Computed values

We ran rev-vdW-DF2 on HfReS2Se2 (space group P-6m2) (under +2.4% of biaxial strain in the (0001) plane (on the ordered crystal's own axes)) and found that its lattice parameter along the a axis is 3.525 Å and its cell length c is 12.26 Å.

When ZnCdRh4O8 (space group F-43m) is calculated with DFT-LDA (remark: doubtful: it includes the strain energy of another functional's geometry), the formation energy is -1.09 eV per atom.

When Ti₂ZrNbSi₈ (space group Cm) is calculated with AM05, the DOS within ~0.4 eV of EF is 0.352 states/eV per atom.

When Au2AgSn (space group P-6m2) is calculated with PET-OMAD-S (machine-learned potential), the lowest zone-center optical phonon frequency (negative if imaginary) is 78.38 cm^-1.

We ran GGA-PBEsol on Mg substituting for Li in Li2FeCoO4 (space group R-3m) (1 in 8) (remark: doubtful) and found that its net μ_spin per cell is 7 μB and its maximum local spin moment is 3.523 μB.

When a (001) slab of Cu (copper) (space group Fm-3m) (5.4-Å-thick slab) is calculated with PET-OMat-S (machine-learned potential), the surface energy is 1.62 J m-2. In the lab, Cu (Fm-3m) shows a mean surface energy of 1.7 J/m² (solid-vapor).

We ran PBE+D3 on a (11-20) slab of ordered Ga₀.₅Al₀.₅N (space group P3m1) (4.7-Å-thick slab) (remark: doubtful: it includes the strain energy of another functional's geometry) and found that its surface energy is 2.33 J m-2.

When a (100) slab of Li₂AgF₆ (space group P4₂/mnm) (7.1-Å-thick slab) is calculated with GGA-PBEsol, the mean nearest-neighbour distance is 1.890 Å, the slab thickness between the outermost nuclei is 6.596 Å and the min. internuclear distance is 1.779 Å.

We ran GGA-PBE on a film, in (110) orientation, of Na₂Te (disodium telluride) (≈8-Å-thick layer) and found that its E_vac − E_VBM is 4.56 eV.

We ran HSE03 on BaTiO₃ (barium titanium oxide) (space group Amm2) and found that its calculated largest eigenvalue gap in the neighborhood of the Fermi level is 3.550 eV and its calculated occupied-unoccupied gap is 3.550 eV. As measured, BaTiO3 (P4mm) has a band gap of 3.3 eV (n-type).

When a (110) slab of Sc₂Ta₂GaAs (space group F222) (11.4-Å-thick slab) is calculated with GGA-PBE, the electron work function is 3.62 eV.

We ran r2SCAN+D3(BJ)-ATM on CdBiO2Cl (space group P21/m) and found that its cell volume per atom is 18.7 Å³ per atom. Measurements on it find a volume of 18.65 Å³/atom (293 K, diffraction).

When CuAlSSe (space group Cc) is calculated with GGA-PBE, the direction-averaged hole mass mh (harmonic mean) is 0.492 m_0.

We ran rev-vdW-DF2 on a two-dimensional crystal of GeSb₂S₂Te₂ (space group R3m) (2 layers thick) and found that its mean nearest-neighbour distance is 2.798 Å, its geometric thickness (center to center of the outermost atoms) is 23.45 Å and its average spacing between adjacent layers is 13.08 Å.

When vanadium replacing Ta in ZrTiTaN₃ (space group P3m1) (1 out of 4) is calculated with MACE-MPA-0 (machine-learned potential), the substitutional energy is -0.12 eV.

When the (010) surface of PdNiGeSi (space group Pmc21) (11.8 Å film) is calculated with DFT-LDA, the electron work function is 4.63 eV.